Pb substituting for Si in Zr2Si (I4/mcm) (1 in 8) was studied in r²SCAN, where its substitution energy equals 2.07 eV. A Fe-on-P substitution (FeP) in tetragonal CuPN2 (I-42d, No. 122) (1/8 substitution) was studied in HSE06, where its calculated maximum gap around the Fermi energy equals 1.605 eV, its calculated energy of the lowest unoccupied state relative to the highest occupied state equals 0.000 eV, its total magnetic moment per cell equals 3 μB and its maximum site-projected spin moment equals 3.693 μB. A (110)-oriented surface of monoclinic Ti3V2N4 (C2/m, No. 12) (slab thickness = 11.1 Å) was studied in LDA, where its near-Fermi-level density of states (DOS, window half-width ≈ 0.2 eV) equals 0.522 states/eV per atom. Within PBEsol, a Lu-on-Sc substitution (LuSc) (next to 3 Sb, 2 Sc and 3 Te) in hexagonal Sc10Sb3Te3 (P-62m, No. 189) (1/20 substitution) is found to have a near-Fermi-level density of states (DOS, window half-width ≈ 0.4 eV) of 0.784 states/eV per atom. Within r²SCAN, a (010)-oriented surface of orthorhombic Au5Cu (Amm2, No. 38) (slab thickness = 8.5 Å) is found to have a near-Fermi-level density of states (DOS, window half-width ≈ 0.2 eV) of 0.317 states/eV per atom. A (001)-oriented surface of monoclinic Mn2Pd6Ag (C2/m, No. 12) (slab thickness = 7.8 Å) was studied in r²SCAN+rVV10 (remark: not the ground state), where its work function φ equals 4.78 eV. A (010)-oriented surface of monoclinic Mn3ReO6 (P2_1/c, No. 14) (slab thickness = 5.2 Å) was studied in PBEsol (remark: not the ground state), where its near-Fermi-level density of states (DOS, window half-width ≈ 0.2 eV) equals 0.272 states/eV per atom and its near-E_F spin polarization equals 35.58 %. A W-on-Si substitution (WSi) (site 3 of 7) in 21R-SiC (3.57% W doping) was studied in r²SCAN, where its calculated maximum gap around the Fermi energy equals 1.674 eV and its calculated energy of the lowest unoccupied state relative to the highest occupied state equals 0.000 eV. Experimentally, undoped SiC (21R, R3m) has a band gap of 2.86 eV (4.2 K, indirect, exciton gap (exciton binding energy not added)). Within HSE06, the (100) surface of TiRh2Sn (I4/mmm) (6.1 Å film) is found to have a near-Fermi-level density of states (DOS, window half-width ≈ 0.2 eV) of 0.430 states/eV per atom. orthorhombic TlO4Cl (Pnma) was studied in MACE-MPA-0 (machine-learned potential), where its V/N equals 18.5 Å3/atom. As measured, TlO4Cl (Pnma) has a volume of 17.02 Å³/atom (diffraction). NiAs-type SnCu (P6_3/mmc, No. 194) was studied in LDA, where its near-Fermi-level density of states (DOS, window half-width ≈ 0.4 eV) equals 0.329 states/eV per atom. Within r²SCAN, a (010)-oriented surface of orthorhombic SrPd2Al (Pmmn, No. 59) (slab thickness = 3.4 Å) is found to have an avg. NN distance r_NN of 2.710 angstrom, a slab thickness between the outermost nuclei of 2.656 angstrom and a min. internuclear distance of 2.526 angstrom. The (001) surface of UMoC2 (Pnma) (16.5 Å film) was studied in PBEsol, where its surface energy σ equals 3.32 J m-2. tetragonal MnIrPtGa (I-4m2, No. 119) was studied in PBEsol, where its near-Fermi-level density of states (DOS, window half-width ≈ 0.4 eV) equals 0.331 states/eV per atom and its maximum site-projected spin moment equals 3.473 μB. A (110) thin film of Y4PtIn3 (film thickness ~10 Å, plane indexed on the ordered lattice, La replacing the outermost Y atoms) was studied in PBEsol, where its avg. NN distance r_NN equals 3.091 angstrom, its z_max − z_min of the atomic positions equals 8.225 angstrom and its distance from a substituted site to the nearest host atom in the film equals 3.032 angstrom. A (001)-oriented surface of orthorhombic ZrAg4 (Immm, No. 71) (slab thickness = 14.5 Å) was studied in SCAN+rVV10, where its work function φ equals 3.57 eV. Within r²SCAN+rVV10, tetragonal ZrNi2Si2 (I4/mmm, No. 139) is found to have a heat of formation of -0.86 eV/atom. tetragonal SrMg2Rh2 (I4/mmm, No. 139) was studied in HISS, where its near-Fermi-level density of states (DOS, window half-width ≈ 0.4 eV) equals 0.281 states/eV per atom. Within DSH, a neutral P monovacancy (VP) in orthorhombic Al3P2Sb (Imm2, No. 44) (supercell of 54 atoms) (remark: doubtful) is found to have a total magnetic moment per cell of 1 μB. Within r²SCAN+D3(BJ), trigonal ordered SnS1.2Se0.8 (P-3m1, No. 164) is found to have a lattice parameter a of 3.727 angstrom and a c-axis length of 30.30 angstrom. monoclinic CePd2Al3In5 (Cm, No. 8) was studied in rVV10, where its magnetic moment equals 0.09 Bohr magnetons per atom. Within vdW-DF-cx, an Al-on-Zn substitution (AlZn) (site 3 of 5) in monoclinic CdZn5S3Se3 (Cm, No. 8) (1/15 substitution) (remark: doubtful: it includes the strain energy of another functional's geometry) is found to have a substitution energy of 0.76 eV. Within MACE-MPA-0 (machine-learned potential), monoclinic K4Sc2In2PO7 (Cm, No. 8) (closely spaced dopants) is found to have an energy change ΔE on forming the pair from isolated defects of -1.347 eV. monoclinic ordered Ag2Zn0.5Cd0.5AlTe4 (C2, No. 5) was studied in HSE06 (remark: doubtful: it includes the strain energy of another functional's geometry), where its mixing energy relative to Ag2ZnAlTe4 and Ag2CdAlTe4 in the I-4 structure equals 1.042 meV atom⁻¹. A neutral Se-on-Ga antisite (SeGa) in monoclinic Y4GaTeSe2 (P2/m, No. 10) (supercell of 32 atoms) was studied in HSE06, where its near-Fermi-level density of states (DOS, window half-width ≈ 0.4 eV) equals 0.302 states/eV per atom. Within PBEsol, a vanadium-on-Nb substitution in fergusonite LaNbO4 (C2/c, No. 15) (1/4 substitution) is found to have a calculated maximum gap around the Fermi energy of 3.285 eV and a calculated energy of the lowest unoccupied state relative to the highest occupied state of 3.285 eV. When LaNbO4 (C2/c) is measured, the optical gap is 4.35 eV (from a fit that allows for excitons, at an unstated temperature, by diffuse reflectance, on a powder). monoclinic Ru2Ir3Co2 (C2/m, No. 12) was studied in PBEsol, where its bulk modulus K equals 310 GPa. Within HSE06, triclinic In5Al2SiSb6 (P1, No. 1) (closely spaced dopants) (remark: doubtful: it includes the strain energy of another functional's geometry) is found to have an energy change ΔE on forming the pair from isolated defects of 0.147 eV. A (001)-oriented surface of tetragonal HfFeGe (P4/nmm, No. 129) (slab thickness = 12.4 Å) was studied in PBEsol, where its avg. NN distance r_NN equals 2.492 angstrom, its slab thickness between the outermost nuclei equals 9.709 angstrom and its min. internuclear distance equals 2.412 angstrom. monoclinic ordered Hg0.5Zn0.5Se (Cm, No. 8) was studied in Stillinger-Weber (force field), where its shear modulus (VRH average) equals 22.48 GPa, its aggregate Young's modulus Y (VRH) equals 59.76 GPa, its Hill-averaged Poisson ratio equals 0.329, its speed of sound (longitudinal, polycrystalline) equals 3.564 km/s, its polycrystalline shear wave velocity equals 1.798 km/s and its Debye temperature derived from elastic moduli equals 204.4 K. A (110)-oriented surface of tetragonal Co3Pt4Cu (P4/mmm, No. 123) (slab thickness = 9.5 Å) was studied in optB88-vdW, where its magnetic moment equals 0.90 Bohr magnetons per atom. monoclinic Zr2TaSe5Te (Cm, No. 8) was studied in optPBE-vdW (remark: doubtful: it includes the strain energy of another functional's geometry), where its heat of formation equals -1.08 eV/atom.